Computed values

formula; symmetry; case; method; remark; result; lab value
monoclinic GaAl5P6; Cm, monoclinic; under biaxial strain of +1% in the (100) plane; PBEsol; -; volume 20.6 Å³ per atom; -
hexagonal boron nitride; -; -0.75% [0001] uniaxial strain; rev-vdW-DF2; doubtful; hole mass (harmonic mean over directions) 1.148 m_e; -
cubic cadmium chloride; Fm-3m, cubic; -; HSE06@PBE; -; calculated smallest direct gap 3.754 eV; CdCl2 (R-3m): band gap 6.4 eV (single crystal, near-normal-incidence reflectance)
wurtzite SiGe; P63mc; +2.4% biaxial strain in the (11-20) plane; PBEsol; -; lowest optical phonon at the zone centre (negative if imaginary) 70.74 cm⁻¹; -